{"compound": "FeCo₃Ni₈", "space_group": "P3̄1m", "method": "DFT (PBEsol)", "lattice constant a [Å]": 4.250, "unit cell dimension c [Å]": 8.021, "volumetric mass density [g/cm^3]": 9.295, "average distance from each atom to its closest neighbor [Å]": 2.448, "smallest interatomic separation [Å]": 2.445}
{"compound": "CsCl-type PdCu", "observed": "a = 2.994 Å (CsCl type)", "method": "DFT (PBEsol)", "lattice constant a [Å]": 2.962}
{"compound": "Ga₅Al₂As₂Sb₅", "space_group": "P1", "system": "Ge dopant on a Sb site (Ge_Sb) (site 1 of 5), 1 in 10", "method": "r2SCAN meta-GGA", "lattice constant a [Å]": 4.218, "length of lattice vector b [Å]": 5.966, "unit cell dimension c [Å]": 15.31, "average nearest-neighbor distance at the 4-coordinate dopant site [Å]": 2.455, "atomic volume change ΔΩ/Ω_0 [%]": -1.676}
{"compound": "CdAs₂", "space_group": "I4₁22", "system": "Li dopant on a Cd site (Li_Cd), 1 in 8", "method": "r2SCAN meta-GGA", "lattice constant a [Å]": 8.036, "unit cell dimension c [Å]": 4.692, "average nearest-neighbor distance at the 4-coordinate dopant site [Å]": 2.678, "atomic volume change ΔΩ/Ω_0 [%]": -0.706}
{"compound": "Ca4IrO6", "space_group": "R-3c", "system": "Mn substituting for Ir, 1 in 4", "method": "r2SCAN meta-GGA", "lattice constant a [Å]": 9.280, "unit cell dimension c [Å]": 11.13, "average nearest-neighbor distance at the 6-coordinate dopant site [Å]": 1.925, "atomic volume change ΔΩ/Ω_0 [%]": -0.945}
{"compound": "gupeiite (Fe₃Si)", "system": "Pd dopant on a Fe site (Pd_Fe) (next to 8 Fe), 4.17% Pd", "method": "DFT (PBEsol)", "lattice constant a [Å]": 5.557, "average nearest-neighbor distance at the 8-coordinate dopant site [Å]": 2.454, "atomic volume change ΔΩ/Ω_0 [%]": 1.536}
{"compound": "MgCuP", "space_group": "P6₃/mmc", "system": "In dopant on a Mg site (In_Mg), 1 in 24", "method": "r2SCAN meta-GGA", "lattice constant a [Å]": 3.896, "unit cell dimension c [Å]": 7.156, "average nearest-neighbor distance at the 12-coordinate dopant site [Å]": 2.986, "atomic volume change ΔΩ/Ω_0 [%]": 1.296}
{"compound": "rhombohedral LaAlO₃", "space_group": "R3̄c", "system": "Ca dopant on a La site (Ca_La), 1 in 8", "method": "r2SCAN meta-GGA", "lattice constant a [Å]": 5.354, "unit cell dimension c [Å]": 13.09, "average nearest-neighbor distance at the 12-coordinate dopant site [Å]": 2.689, "atomic volume change ΔΩ/Ω_0 [%]": -0.692}
{"compound": "Mg₉Zr₃Zn₂Cu₂₂", "space_group": "P31m", "system": "far pair", "method": "r2SCAN meta-GGA", "lattice constant a [Å]": 8.605, "unit cell dimension c [Å]": 8.026, "shortest Zn···Zn pair distance d_min [Å]": 4.968}
{"compound": "monoclinic Cu₂SiS₃", "system": "vanadium dopant on a Si site, 25% V", "method": "HSE06 hybrid DFT", "lattice constant a [Å]": 6.370, "unit cell dimension c [Å]": 6.353, "average nearest-neighbor distance at the 4-coordinate dopant site [Å]": 2.246}
{"compound": "CrHfCN", "space_group": "P4/mmm", "method": "r2SCAN meta-GGA", "lattice constant a [Å]": 3.166, "unit cell dimension c [Å]": 4.348}
{"compound": "HfFe₄Pt", "space_group": "F4̄3m", "method": "r2SCAN meta-GGA", "lattice constant a [Å]": 6.883}
{"compound": "Ga₅As₄Sb", "space_group": "Cm", "method": "DFT (PBEsol)", "lattice constant a [Å]": 7.060, "length of lattice vector b [Å]": 12.29, "unit cell dimension c [Å]": 16.88}
{"compound": "YScAs₂O₈", "space_group": "I4̄m2", "method": "HSE06 hybrid DFT", "lattice constant a [Å]": 6.920, "unit cell dimension c [Å]": 6.180}
{"compound": "MgHgSe₂", "space_group": "Cm", "method": "HSE06 hybrid DFT", "lattice constant a [Å]": 14.24, "length of lattice vector b [Å]": 4.307, "unit cell dimension c [Å]": 7.378, "volumetric mass density [g/cm^3]": 5.711, "average distance from each atom to its closest neighbor [Å]": 2.599, "lattice parameter β (conventional cell) [deg]": 100.3}
{"compound": "Zr₂VCN₂", "space_group": "Imm2", "method": "DFT (PBEsol)", "lattice constant a [Å]": 3.144, "length of lattice vector b [Å]": 4.486, "unit cell dimension c [Å]": 9.402, "volumetric mass density [g/cm^3]": 6.847, "average distance from each atom to its closest neighbor [Å]": 2.169, "smallest interatomic separation [Å]": 2.070}
{"compound": "ZrB2", "space_group": "P-3m1", "system": "Y substituting for Zr, 1 in 18", "method": "r2SCAN meta-GGA", "lattice constant a [Å]": 3.174, "unit cell dimension c [Å]": 3.567, "average nearest-neighbor distance at the 12-coordinate dopant site [Å]": 2.582, "atomic volume change ΔΩ/Ω_0 [%]": 0.842}
{"compound": "Mg2ZrIr3", "space_group": "P2/m", "method": "r2SCAN meta-GGA", "lattice constant a [Å]": 4.482, "length of lattice vector b [Å]": 6.285, "unit cell dimension c [Å]": 7.066}
{"compound": "R-phase BiFeO₃", "system": "Be dopant on a Fe site (Be_Fe), 1 in 8", "method": "r2SCAN meta-GGA", "lattice constant a [Å]": 5.523, "unit cell dimension c [Å]": 14.11, "average nearest-neighbor distance at the 6-coordinate dopant site [Å]": 2.221, "atomic volume change ΔΩ/Ω_0 [%]": -0.235}
{"compound": "Ti₄Mn₃Fe", "space_group": "P4/mmm", "system": "Zr dopant on a Ti site (Zr_Ti) (next to 8 Mn), 1 in 16", "method": "r2SCAN meta-GGA", "remark": "doubtful", "lattice constant a [Å]": 3.031, "unit cell dimension c [Å]": 12.14, "average nearest-neighbor distance at the 8-coordinate dopant site [Å]": 2.700, "atomic volume change ΔΩ/Ω_0 [%]": 2.861}
{"compound": "CsLaCdTe₃", "space_group": "Cmcm", "system": "Se dopant on a Te site (Se_Te) (4-fold site), 1 in 18", "method": "r2SCAN meta-GGA", "lattice constant a [Å]": 4.689, "length of lattice vector b [Å]": 16.98, "unit cell dimension c [Å]": 12.22, "average nearest-neighbor distance at the 4-coordinate dopant site [Å]": 2.931, "atomic volume change ΔΩ/Ω_0 [%]": -1.296}
{"compound": "Ti₂InN", "space_group": "R3̄m", "system": "Sn dopant on an In site (Sn_In), 1 in 7", "method": "r2SCAN meta-GGA", "lattice constant a [Å]": 3.072, "unit cell dimension c [Å]": 21.07, "average nearest-neighbor distance at the 12-coordinate dopant site [Å]": 3.030, "atomic volume change ΔΩ/Ω_0 [%]": -0.002}
{"compound": "hexagonal Cr₂N", "system": "Fe dopant on a Cr site (Fe_Cr), 5.56% Fe", "method": "DFT (PBEsol)", "lattice constant a [Å]": 4.708, "unit cell dimension c [Å]": 4.368, "average nearest-neighbor distance at the 3-coordinate dopant site [Å]": 1.901, "atomic volume change ΔΩ/Ω_0 [%]": -0.283}
{"compound": "MnAl", "space_group": "Pm3̄m", "system": "Co dopant on a Mn site (Co_Mn), 1 in 16", "method": "r2SCAN meta-GGA", "lattice constant a [Å]": 3.020, "average nearest-neighbor distance at the 8-coordinate dopant site [Å]": 2.554, "atomic volume change ΔΩ/Ω_0 [%]": -1.109}
{"compound": "FeAlGe", "space_group": "P4₂/mmc", "system": "Ga dopant on an Al site (Ga_Al), 12.5% Ga", "method": "r2SCAN meta-GGA", "lattice constant a [Å]": 4.017, "unit cell dimension c [Å]": 5.365, "average nearest-neighbor distance at the 10-coordinate dopant site [Å]": 2.653, "atomic volume change ΔΩ/Ω_0 [%]": 0.101}
{"compound": "V₂Nb₃Ta₂C₇", "space_group": "R3m", "method": "r2SCAN meta-GGA", "lattice constant a [Å]": 3.115, "unit cell dimension c [Å]": 52.85}
{"compound": "cotunnite-type CaF₂", "system": "Sc dopant on a Ca site (Sc_Ca), 1 in 8", "method": "r2SCAN meta-GGA", "lattice constant a [Å]": 5.929, "length of lattice vector b [Å]": 3.562, "unit cell dimension c [Å]": 6.935, "average nearest-neighbor distance at the 7-coordinate dopant site [Å]": 2.269, "atomic volume change ΔΩ/Ω_0 [%]": -0.551}
{"compound": "LaPd", "space_group": "P2₁/m", "method": "r2SCAN meta-GGA", "lattice constant a [Å]": 3.978, "length of lattice vector b [Å]": 4.643, "unit cell dimension c [Å]": 5.893, "volumetric mass density [g/cm^3]": 7.948, "average distance from each atom to its closest neighbor [Å]": 3.058, "average distance d_avg from Pd to the 2 nearest atoms [Å]": 3.034}
{"compound": "Na3WO4Cl", "space_group": "P4/nmm", "observed": "a = 7.518, c = 5.36 Å (293 K, diffraction)", "method": "HSE06 hybrid DFT", "lattice constant a [Å]": 7.523, "unit cell dimension c [Å]": 5.358}
{"compound": "K₂SiAs₂", "space_group": "Ibam", "observed": "a = 6.999 Å (quoted from Hurng et al., on the paper's own axes)", "method": "r2SCAN meta-GGA", "lattice constant a [Å]": 7.000, "length of lattice vector b [Å]": 13.32, "unit cell dimension c [Å]": 6.355}
{"compound": "MnMo₅Ru₂C₄N₄", "space_group": "P3m1", "system": "close pair", "method": "r2SCAN meta-GGA", "lattice constant a [Å]": 5.738, "unit cell dimension c [Å]": 11.08, "shortest Mn···Mn pair distance d_min [Å]": 2.649}
{"compound": "CeAgGe", "system": "slab model of the (112̄0) surface, about 9 Å thick", "method": "DFT (PBEsol)", "lattice constant a [Å]": 7.387, "length of lattice vector b [Å]": 7.788, "average distance from each atom to its closest neighbor [Å]": 2.732, "height difference Δz between the highest and lowest atoms [Å]": 6.959}